ordered GaAs₀.₂Sb₀.₈ [R3m], (101̄0) in-plane biaxial strain of -1%
functional: PET-MAD-S 1.6 (machine-learned potential)
V/N: 27.3 Å³/atom

C [R3̄m], (0001) in-plane biaxial strain of -1%
functional: GFN1-xTB (tight binding)
V/N: 8.4 Å³/atom
measured: unstrained C (Fd-3m): volume = 5.67 Å³/atom (293 K, diffraction)